Calculated properties

| compound | space group | case | theory | calculated band gap [eV] | experiment |
|---|---|---|---|---|---|
| WMo₃Se₈ | Pm | - | r2SCAN+rVV10 | 0.00 | - |
| HfZrTi2O8 | Pmm2 | +4.5% shear strain between [001] and [010] | DFT-PBE | 2.04 | - |
| Cd₂Hg₃Se₂Te₃ | Imm2 | +3% equibiaxial strain in (001) | revTPSS | 0.00 | - |
| LaYGa₂O₆ | P4/mmm | same cell size and shape as LaYAl₂O₆ | DFT-r2SCAN | 3.55 | - |
| Sb₂Te₃ (antimony tritelluride) | R-3m | uniaxial [11-20] strain of +3% | PBE+D3(BJ) | 0.00 | unstrained Sb2Te3 (rhombohedral tetradymite-type, R-3m): band gap 0.24 eV (300 K, tunnelling spectroscopy) |
| Mg3MnTe4 | P-4m2 | +0.75% biaxial strain in the (001) plane | DFT-PBE | 1.73 | - |
| RbMg2AsS | I-4m2 | - | DFT-PBE | 0.86 | - |
| TiZrO₄ | P-4m2 | at p = 3 GPa | GW (G₀W₀@PBEsol) | 3.98 | TiZrO4 (alloy, Pbcn) at ambient pressure: band gap 3.65 eV (diffuse reflectance at room temperature) |
| Nb₂VRe | P2/m | uniaxial [010] strain of +2% | rev-vdW-DF2 | 0.00 | - |
| AlB2N3 | Fmm2 | at 3 GPa | DFT (LDA) | 2.13 | - |
| Ge₂STe | Cm | - | DFT-PBEsol | 0.28 | - |
| SrLaAlO₄ (LSAO) | I4mm | - | DFT-HSE06 | 4.61 | - |
| TaVO₅ | P2₁/m | - | DFT-HSE06 | 2.97 | - |
| NaCu₇O₄ | P2/m | - | B3LYP | 2.62 | - |
| MnZrO₃ | R-3 | - | DFT-HSE06 | 4.50 | - |
| Ba2SrTi3O9 | P4/mmm | - | DFT-r2SCAN | 2.19 | - |